Simulation summary

Formula; Space group; System; measured; Functional; Remark; Result
beta-MoGe2; -; vanadium atom occupying a Mo lattice site, on 1 of 9 sublattice sites; -; r2SCAN+rVV10; -; substitution energy E_sub 0.04 eV
BiGaO3; R-3; (11-20) face, 7.8-Å-thick slab; -; DFT-PBEsol; -; surface energy γ 0.61 J/m2
ScCuGa; Pnma; -; -; DFT-r2SCAN; -; average volume per atom 16.4 Å^3/atom
Pb3S2Te; C2/c; -; -; DFT-PBEsol; without LO-TO splitting; ω_max(Γ) 199 cm⁻¹
NiTa2O6; P4_2/mnm; (100) face, 4.7-Å-thick slab; -; r2SCAN+rVV10; -; net magnetic moment μ 0.22 μB per atom
In2AlN2As; Imm2; Ge atom occupying an In lattice site, on 1 of 10 sublattice sites; -; DFT-HSE06; -; average DOS within approximately ±0.4 eV of the Fermi level 0.097 states/eV per atom
HgMg2ZnTe4; Pmm2; -; -; PET-OMat-S (machine-learned potential); -; "speed of sound (shear waves, polycrystal) 1.677 km/s; Debye temperature from elastic constants 173.1 K"
Mg2Cd3Se3Te2; R3m; (11-20) face, 8.8-Å-thick slab; -; DFT-PBEsol; -; ionization potential (IP) 5.65 eV
AgCd2GaS4; I-42m; (100) face, 14.4-Å-thick slab; bulk AgCd2GaS4 (Pmn21): band gap 2.15 eV (300 K); HSE12; -; calculated band gap 2.42 eV
Hf2GaN; R-3m; -; -; DFT-r2SCAN; -; average volume per atom 15.3 Å^3/atom
Ru3Rh4Co7; P3m1; Mn substituting for Co (site 1 of 7), 4.76% Mn; -; GAM; -; "average DOS within approximately ±0.4 eV of the Fermi level 1.174 states/eV per atom; spin polarization around the Fermi energy -23.75 %; total magnetic moment per cell 40.96 μ_B; maximum spin magnetic moment on a single atom 3.372 μ_B"
LiCaAs; Pnma; (001) face, 15.7-Å-thick slab; -; DFT-PBEsol; -; electron affinity χ 1.81 eV
Sr2CdO3; Immm; -; -; r2SCANh; -; "calculated largest spacing between adjacent energy levels near the Fermi level 3.185 eV; calculated HOMO-LUMO energy gap ΔEHL 3.185 eV"
2H-WTe2; P6_3/mmc; sheet, 2 ML; -; r2SCAN+rVV10; -; "mean distance to the closest neighbouring atom 2.726 Å; z_max − z_min of the atomic positions 10.74 Å; average interlayer spacing 7.135 Å"
Bi2Se2Te; R3m; sheet, 2 ML; -; PBEsol+D3(BJ); doubtful; electron affinity χ 4.61 eV
Sc4TiIn5; P4/mmm; (110) surface, 8.8 Å film; -; DFT (LDA); -; net magnetic moment μ 0.02 μB per atom